Na3Eu(CO3)3 (Ama2): theory against experiment

Volume
- calculated, r²SCAN: 12.21 Å³/atom
- experiment: 12.24 Å³/atom (diffraction)